First-principles data

Crystal & Symmetry & Case & Functional & Result & measured \\
\hline
WCo3AlCu & I4/mmm & - & PET-OMat-S (machine-learned potential) & bulk modulus 191 GPa & - \\
ordered SrS$_{0.2}$Se$_{0.8}$ & I4/mmm & at 3 GPa & rVV10 & computed smallest direct gap 2.044 eV & - \\
Hg$_{2}$Zn$_{3}$S$_{3}$Te$_{2}$ & R3m & - & GGA-PBEsol & bulk modulus 56 GPa & - \\
trigonal lithium aluminum selenide (LiAlSe₂) & P3̄m1 & - & LDA (VWN) & computed smallest direct gap 2.430 eV & LiAlSe2 (Pna21): band gap 3.6 eV (powder, optical band gap) \\